monoclinic TiSn<sub>2</sub>Si<sub>3</sub>O<sub>12</sub> (P2, no. 3) was studied in DFT (PBEsol), where its ΔH<sub>f</sub> equals -2.37 eV atom⁻¹.

Within DFT (PBEsol), orthorhombic MoMn (Cmmm, no. 65) is found to have a ΔH<sub>f</sub> of 0.12 eV atom⁻¹.

ZnCdO2 (P4/mmm) was studied in MACE-MPA-0 (machine-learned potential), where its ΔH<sub>f</sub> equals -1.20 eV atom⁻¹.

orthorhombic Ta<sub>3</sub>CN<sub>2</sub> (Amm2, no. 38) was studied in PET-OMat-S (machine-learned potential), where its ΔH<sub>f</sub> equals -0.91 eV atom⁻¹.

monoclinic CoPd<sub>2</sub>Ni<sub>5</sub>Si<sub>8</sub> (Pm, no. 6) was studied in DFT (PBEsol), where its ΔH<sub>f</sub> equals -0.59 eV atom⁻¹.

Within DFT (PBEsol), Ba3SrAl2Nb2O12 (I4mm) is found to have a ΔH<sub>f</sub> of -3.01 eV atom⁻¹.

orthorhombic Ba<sub>2</sub>SnAs<sub>2</sub> (Cmc2<sub>1</sub>, no. 36) was studied in DFT (PBEsol), where its ΔH<sub>f</sub> equals -0.92 eV atom⁻¹.

rhombohedral BiSbSeTe<sub>2</sub> (R3m, no. 160) was studied in optB86b-vdW (remark: doubtful: it includes the strain energy of another functional's geometry), where its ΔH<sub>f</sub> equals -0.24 eV atom⁻¹.

Within DFT (r2SCAN), monoclinic VW<sub>2</sub>Ge<sub>6</sub> (C2/m, no. 12) is found to have a ΔH<sub>f</sub> of 0.04 eV atom⁻¹.

trigonal Hg<sub>2</sub>Zn<sub>4</sub>Se<sub>5</sub>Te (P3m1, no. 156) was studied in DFT (r2SCAN), where its ΔH<sub>f</sub> equals -0.56 eV atom⁻¹.

A sheet of InS (P-6m2) (1 layer) was studied in DFT (LDA) (remark: doubtful: it includes the strain energy of another functional's geometry), where its ΔH<sub>f</sub> equals -0.59 eV atom⁻¹.

Within DFT (r2SCAN), monoclinic Mn<sub>2</sub>FeCo<sub>2</sub>Ni<sub>7</sub> (Pm, no. 6) is found to have a ΔH<sub>f</sub> of -0.14 eV atom⁻¹.

Within PBE+D3(BJ), wurtzite GaSb (P63mc) (remark: doubtful: it includes the strain energy of another functional's geometry) is found to have a ΔH<sub>f</sub> of -0.11 eV atom⁻¹. In experiments on GaSb (F-43m), the formation enthalpy is -41.9 kJ/mol.

cubic ordered Cd<sub>0.25</sub>Mg<sub>0.75</sub>Se (P-43m, no. 215) was studied in r2SCAN+D3(BJ) (remark: doubtful: it includes the strain energy of another functional's geometry), where its ΔH<sub>f</sub> equals -1.27 eV atom⁻¹.

monoclinic NiAl<sub>5</sub> (P2/m, no. 10) was studied in DFT (LDA) (remark: doubtful: it includes the strain energy of another functional's geometry), where its ΔH<sub>f</sub> equals -0.15 eV atom⁻¹.

Within vdW-DF-C09, tetragonal PdPt<sub>5</sub>Ga<sub>2</sub> (I4/mmm, no. 139) (remark: doubtful: it includes the strain energy of another functional's geometry) is found to have a ΔH<sub>f</sub> of -0.43 eV atom⁻¹.

Within DFT (PBE), Ti2TaNbCo12 (I4/mmm) is found to have a ΔH<sub>f</sub> of -0.23 eV atom⁻¹.

Within optB86b-vdW, rhombohedral ordered Zr<sub>0.5</sub>Ti<sub>0.5</sub>N (R-3m, no. 166) (remark: doubtful: it includes the strain energy of another functional's geometry) is found to have a ΔH<sub>f</sub> of -1.92 eV atom⁻¹.

orthorhombic Fe<sub>2</sub>Pd<sub>3</sub>Pt<sub>3</sub> (Fmm2, no. 42) was studied in DFT (PBE), where its ΔH<sub>f</sub> equals -0.15 eV atom⁻¹.

Within DFT (PBE), monoclinic WTiNbVO<sub>8</sub> (Pm, no. 6) (remark: doubtful: it includes the strain energy of another functional's geometry) is found to have a ΔH<sub>f</sub> of -2.44 eV atom⁻¹.

trigonal ordered TiSe<sub>1.5</sub>Te<sub>0.5</sub> (P3m1, no. 156) was studied in r2SCAN+rVV10 (remark: doubtful: it includes the strain energy of another functional's geometry), where its ΔH<sub>f</sub> equals -1.04 eV atom⁻¹.

monoclinic CoCu (P2/m, no. 10) was studied in DFT (PBEsol), where its ΔH<sub>f</sub> equals 0.14 eV atom⁻¹.

Within DFT (PBE), orthorhombic ordered TaAs<sub>0.5</sub>P<sub>0.5</sub> (Imm2, no. 44) is found to have a ΔH<sub>f</sub> of -0.74 eV atom⁻¹.

monoclinic In<sub>2</sub>GaAs<sub>3</sub> (Cc, no. 9) was studied in DFT (PBE) (remark: doubtful: it includes the strain energy of another functional's geometry), where its ΔH<sub>f</sub> equals -0.26 eV atom⁻¹.

rhombohedral TaNbCN (R3m, no. 160) was studied in PET-OMat-S (machine-learned potential), where its ΔH<sub>f</sub> equals -0.83 eV atom⁻¹.

tetragonal ordered K<sub>1.5</sub>Na<sub>0.5</sub>Se (P-4m2, no. 115) was studied in DFT (LDA), where its ΔH<sub>f</sub> equals -1.20 eV atom⁻¹.

Within rVV10, Mo4S4SeTe3 (P3m1) (remark: doubtful: it includes the strain energy of another functional's geometry) is found to have a ΔH<sub>f</sub> of -0.52 eV atom⁻¹.

tetragonal BaSrTi<sub>2</sub>O<sub>6</sub> (P4mm, no. 99) was studied in DFT (r2SCAN), where its ΔH<sub>f</sub> equals -3.43 eV atom⁻¹.

Within DFT (r2SCAN), GaAlPAs (P3m1) is found to have a ΔH<sub>f</sub> of -0.58 eV atom⁻¹.

Sn2SiGeO8 (Immm) was studied in DFT (r2SCAN) (remark: doubtful: it includes the strain energy of another functional's geometry), where its ΔH<sub>f</sub> equals -2.05 eV atom⁻¹.

tetragonal Zr<sub>2</sub>TiN<sub>3</sub> (I4/mmm, no. 139) was studied in DFT (PBE), where its ΔH<sub>f</sub> equals -1.70 eV atom⁻¹.

Hf2ZrTaSi8 (C222) was studied in SevenNet-l3i5 (machine-learned potential), where its ΔH<sub>f</sub> equals -0.54 eV atom⁻¹.